DFT results

## FeSi-type RuSi
r2SCAN results
volume per atom: 13.1 Å3/atom

## Ga2InAs3 (P3m1)
LDA results
volume per atom: 23.8 Å3/atom

## Pd (I4/mmm)
AM05 results
volume per atom: 14.7 Å3/atom
observed: Pd (Fm-3m): volume 14.75 Å³/atom (diffraction)

## Co2PAs (Pmc21)
PBEsol results
volume per atom: 12.1 Å3/atom

## InGaAsSb (Pmm2)
LDA results
volume per atom: 27.7 Å3/atom

## B2NSb (P3m1)
PET-OMat-S (machine-learned potential) results
volume per atom: 12.0 Å3/atom

## orthorhombic Cu3LaBa2O7, at 2.5 GPa
PBEsol results
volume per atom: 13.2 Å3/atom

## clinoenstatite (MgSiO3) (P21/c)
SevenNet-l3i5 (machine-learned potential) results
volume per atom: 10.8 Å3/atom
observed: volume 10.39 Å³/atom (diffraction)

## GeSi5 (P3m1)
GFN1-xTB (tight binding) results
volume per atom: 22.3 Å3/atom

## NiWSi2 (P4/mmm)
MACE-MPA-0 (machine-learned potential) results
volume per atom: 12.8 Å3/atom

## VScCa2O6 (I4/m), (001)-plane biaxial strain: +1%
r2SCAN+rVV10 results
volume per atom: 11.5 Å3/atom

## FeBr3 (R-3)
rev-vdW-DF2 results
remark: not the ground state
volume per atom: 27.0 Å3/atom

## RuBNP (P-6m2)
rev-vdW-DF2 results
volume per atom: 14.3 Å3/atom

## MoTaHfC3 (C2/m)
PET-MAD-S 1.6 (machine-learned potential) results
volume per atom: 11.2 Å3/atom

## SnAl2CaO6 (R32), at 5 GPa
PBEsol results
volume per atom: 9.8 Å3/atom

## TiHfN2 (Pmmn)
PBE results
volume per atom: 10.7 Å3/atom

## γ-CuTi-type AgTi, +0.75% strain applied along the [001] axis
EAM (force field) results
volume per atom: 17.7 Å3/atom
observed: unstrained AgTi (P4/mmm): volume 17.17 Å³/atom (diffraction)

## TiN, +1% strain applied along the [001] axis
LDA results
volume per atom: 9.2 Å3/atom
observed: unstrained TiN (Fm-3m): volume 9.49 Å³/atom (diffraction)

## NbTaC (P-3m1), (11-20)-plane biaxial strain: -0.75%
r2SCAN results
volume per atom: 13.8 Å3/atom

## Mo2TiSiC4 (P3m1), P3m1 configuration, 20% heteroatomic pairs
r2SCAN results
volume per atom: 12.3 Å3/atom

## YAgV3O8 (P3m1)
PBE+U results
volume per atom: 12.4 Å3/atom

## purple plague (Al2Au) (Fm-3m), +0.75% strain applied along the [001] axis
PET-OMat-S (machine-learned potential) results
volume per atom: 18.5 Å3/atom
observed: unstrained Al2Au (Fm-3m): volume 18.00 Å³/atom (diffraction)

## MgZn5O6 (Cm), +3.6% uniaxial strain along [001]
rigid-ion Morse (force field) results
volume per atom: 11.8 Å3/atom

## CdPb3Se4 (C2/m), (100)-plane biaxial strain: -1.5%
rSCAN results
volume per atom: 27.3 Å3/atom

## Co2Si (P63/mmc)
r2SCAN results
volume per atom: 10.3 Å3/atom
observed: Co2Si (Pnma): volume 10.89 Å³/atom (diffraction)

## Mo7Ru (P2/m)
PBE results
volume per atom: 15.5 Å3/atom

## Ti3HfSi4 (P21/m), (001)-plane biaxial strain: -1.5%
PBE results
volume per atom: 15.2 Å3/atom

## Cd5MgSe6 (P3m1)
r2SCAN results
volume per atom: 28.4 Å3/atom

## Sn4La3 (Cmcm)
MACE-MPA-0 (machine-learned potential) results
volume per atom: 31.0 Å3/atom

## VNbO5 (Cm), (001)-plane biaxial strain: -2.4%
PET-MAD-S 1.6 (machine-learned potential) results
volume per atom: 13.0 Å3/atom

## W2CoPt (Pmm2), at 2 GPa
PET-MAD-S 1.6 (machine-learned potential) results
volume per atom: 14.1 Å3/atom

## Al3ScZn2O8 (R-3m), (0001)-plane biaxial strain: +0.8%
WC results
volume per atom: 10.2 Å3/atom